* trigonal Ba₂CaFe₂O₉Ru (P3̄m1): r2SCAN+rVV10 electronic DOS in a window of about ±0.4 eV centered on the Fermi energy 0.175 states/eV per atom, spin polarization P close to the Fermi level 13.31 %, maximum site-projected spin moment 3.578 μB
* orthorhombic Al₂Co₃Ti (Cmmm), neutral Ti(Al) (site 3 of 3), 36-atom cell: r²SCAN electronic DOS in a window of about ±0.4 eV centered on the Fermi energy 0.352 states/eV per atom, spin polarization P close to the Fermi level 61.53 %, total magnetization of the cell 7.661 μB, maximum site-projected spin moment 0.808 μB
* monoclinic AlCu₂Ni (Cm), neutral V(Cu) (next to 3 Al and 9 Cu), 36-atom cell: LDA electronic DOS in a window of about ±0.4 eV centered on the Fermi energy 0.529 states/eV per atom
* RuCu3Al6 (P3m1), Si substituting for Al (site 3 of 6), 1 in 24: HSE06 electronic DOS in a window of about ±0.4 eV centered on the Fermi energy 0.167 states/eV per atom
* Ti6CuZn (P4/mmm): HISS electronic DOS in a window of about ±0.4 eV centered on the Fermi energy 0.848 states/eV per atom
* YFe6Ga6 (Immm): GGA-PBEsol electronic DOS in a window of about ±0.4 eV centered on the Fermi energy 0.581 states/eV per atom, spin polarization P close to the Fermi level -26.67 %, maximum site-projected spin moment 1.897 μB; vs observed: YFe6Ga6 (alloy, I4/mmm): ordered moment 1.68 μB (for Fe, 15 K, neutron powder diffraction)
* tetragonal AgPt₅Zn₄ (P4/mmm), neutral Ag(Pt) (site 2 of 3), 40-atom cell: GGA-PBEsol electronic DOS in a window of about ±0.4 eV centered on the Fermi energy 0.263 states/eV per atom
* Sr2CoMoO6 (I4/m): HSE06 (remark: not the ground state) electronic DOS in a window of about ±0.4 eV centered on the Fermi energy 0.000 states/eV per atom, maximum site-projected spin moment 2.688 μB
* tetragonal Ir₃Ni (P4/mmm), neutral V(Ni), 32-atom cell: HSE06 electronic DOS in a window of about ±0.4 eV centered on the Fermi energy 0.673 states/eV per atom
* trigonal Al₃CuNiPt (P3m1): r2SCAN-L electronic DOS in a window of about ±0.4 eV centered on the Fermi energy 0.272 states/eV per atom
* Zr4SnS8 (R-3m), Bi substituting for Zr (site 1 of 2), 1 in 8: SG4 electronic DOS in a window of about ±0.4 eV centered on the Fermi energy 0.373 states/eV per atom
* trigonal AuCu₂Mg₃Y₃ (P31m), neutral Au(Cu), 27-atom cell: HSE06 electronic DOS in a window of about ±0.4 eV centered on the Fermi energy 0.700 states/eV per atom
* monoclinic Al₃C₃Hf₄Nb₂ (C2/c): SCAN+rVV10 electronic DOS in a window of about ±0.4 eV centered on the Fermi energy 0.334 states/eV per atom
* orthorhombic AlN₂Zr₄ (Cmcm), neutral V(Zr) (3-fold site), 28-atom cell: HSE06 electronic DOS in a window of about ±0.4 eV centered on the Fermi energy 0.297 states/eV per atom
* tetragonal AlCu₂Ta (P4/mmm), neutral Al(Cu), 32-atom cell: HSE06 electronic DOS in a window of about ±0.4 eV centered on the Fermi energy 0.336 states/eV per atom
* tetragonal ordered Zr₂.₅Ti₀.₅Zn₂ (P4/mmm), neutral V(Ti), 40-atom cell: HSE06 electronic DOS in a window of about ±0.4 eV centered on the Fermi energy 0.544 states/eV per atom
* Sc2CoGa (P4/mmm), neutral Sc-on-Co antisite, 32-atom cell: HSE06 electronic DOS in a window of about ±0.4 eV centered on the Fermi energy 0.394 states/eV per atom, spin polarization P close to the Fermi level 14.64 %, total magnetization of the cell 6.807 μB, maximum site-projected spin moment 1.796 μB
* orthorhombic FePZr (Pnma): WC electronic DOS in a window of about ±0.4 eV centered on the Fermi energy 0.736 states/eV per atom
* trigonal Mo₂N₄RuTi (P3̄m1), B(N) (next to 3 Mo and 3 Ru), 1 in 16: rev-vdW-DF2 electronic DOS in a window of about ±0.4 eV centered on the Fermi energy 0.573 states/eV per atom
* MgInVCl6 (P312): LDA electronic DOS in a window of about ±0.4 eV centered on the Fermi energy 0.437 states/eV per atom, spin polarization P close to the Fermi level 97.69 %, maximum site-projected spin moment 2.036 μB
* tetragonal AsLaPdRhSb (P4/nmm), neutral Cᵢ, 30-atom cell: GGA-PBEsol electronic DOS in a window of about ±0.4 eV centered on the Fermi energy 0.446 states/eV per atom
* W3Mo3Ni2 (P4mm), neutral Ni vacancy (next to 8 Mo and 4 W), 32-atom cell: GGA-PBEsol electronic DOS in a window of about ±0.4 eV centered on the Fermi energy 0.873 states/eV per atom
* hexagonal Ga₂Pt₃Sr (P6/mmm), neutral Sr(Ga), 36-atom cell: r2SCAN+SOC electronic DOS in a window of about ±0.4 eV centered on the Fermi energy 0.296 states/eV per atom
* full-Heusler Co₂FeGa, Zn(Fe), 1 in 8: r²SCAN electronic DOS in a window of about ±0.4 eV centered on the Fermi energy 0.551 states/eV per atom, spin polarization P close to the Fermi level -31.73 %, total magnetization of the cell 37.88 μB, maximum site-projected spin moment 2.977 μB
* monoclinic Cu₃InPd₄Sn (Cm): r2SCAN+rVV10 electronic DOS in a window of about ±0.4 eV centered on the Fermi energy 0.323 states/eV per atom
* rhombohedral ordered Ga₀.₄Al₀.₆ (R3̄m), Pb(Al) (next to 6 Al and 6 Ga), 1 in 21: LDA electronic DOS in a window of about ±0.4 eV centered on the Fermi energy 0.373 states/eV per atom
* monoclinic Cd₃Ga₂La₂ (C2/m): HSE06 electronic DOS in a window of about ±0.4 eV centered on the Fermi energy 0.492 states/eV per atom
* trigonal Cr₈GaTa₃ (P3m1), Fe(Cr) (site 2 of 4), 1 in 24: GGA-PBEsol electronic DOS in a window of about ±0.4 eV centered on the Fermi energy 0.832 states/eV per atom
* trigonal GeHfRh (P31m): rVV10 electronic DOS in a window of about ±0.4 eV centered on the Fermi energy 0.586 states/eV per atom
* Nb3Bi (Pm-3n), neutral Bi vacancy, 32-atom cell: GGA-PBEsol electronic DOS in a window of about ±0.4 eV centered on the Fermi energy 0.969 states/eV per atom
* monoclinic CaNbO₇Si₂ (C2), neutral Fᵢ, 33-atom cell: r²SCAN electronic DOS in a window of about ±0.4 eV centered on the Fermi energy 0.480 states/eV per atom
* cubic ordered Sr₀.₁₂₅Ca₀.₈₇₅ (Fm3̄m): r2SCAN+SOC electronic DOS in a window of about ±0.4 eV centered on the Fermi energy 1.101 states/eV per atom